Formula	Symmetry	System	Method	Result	expt.
scheelite-type ScVO4	I4_1/a, tetragonal	(001) plane strained biaxially by -1.5%	SevenNet-0+D3(BJ) (machine-learned potential)	mean atomic volume 10 Å³/atom	unstrained ScVO4 (I41/amd): volume 11.79 Å³/atom (296 K, diffraction)
Sn2In2STe4	P-3m1	-	DFT-LDA	mean atomic volume 28 Å³/atom	-
In4Al2N3P3	C222, orthorhombic	-	MACE-MPA-0 (machine-learned potential)	B0 98 GPa	-
TiIrRhPt	Pmmm, orthorhombic	under uniaxial strain of +1.5% in the [100] direction	PET-OMAD-S (machine-learned potential)	E_strain 3.064 meV atom⁻¹; uniaxial tensile stress (negative in compression) 4.609 GPa	-
Ca2Mg4Te5S	C2/m, monoclinic	-	DFT (PBEsol)	formation enthalpy -1.1 eV per atom	-
Cd6Te5Se	Cm, monoclinic	(010) biaxial strain, ε∥ = +2.25%, ε⊥ = 0	r2SCAN meta-GGA	E_strain 9.666 meV atom⁻¹; average in-plane stress (tensile positive) 1.924 GPa	-
Li2CaTiO4	I-42m, tetragonal	-	r2SCAN+SOC	conduction-band effective mass 6.91 m0	-
Mg9InSn2	P4/mmm, tetragonal	-	DFT (PBEsol)	density of states within about 0.4 eV of the Fermi energy 0.386 states/eV per atom; Voigt–Reuss–Hill shear modulus 20.21 GPa; Young's modulus (Voigt–Reuss–Hill average) 52.76 GPa; second-order elastic constant C11 74.41 GPa; second-order elastic constant C12 32.84 GPa; second-order elastic constant C13 28.60 GPa	-
Ca2LaTaO6	C2/m, monoclinic	+1.12% [100]/[010] shear strain	DFT (PBEsol)	calculated minimum direct band gap 3.618 eV	-
Hf4CuC2S	P-6m2	-	HSE06 hybrid DFT	calculated band gap Eg 0.0 eV	-
K2NaN9	C2/m, monoclinic	-	vdW-DF3-opt2	mean atomic volume 17 Å³/atom	-
AgInTe2	R3m, rhombohedral	-	WC	density of states within about 0.2 eV of the Fermi energy 0.193 states/eV per atom; average vF 3.463 10⁵ m/s	-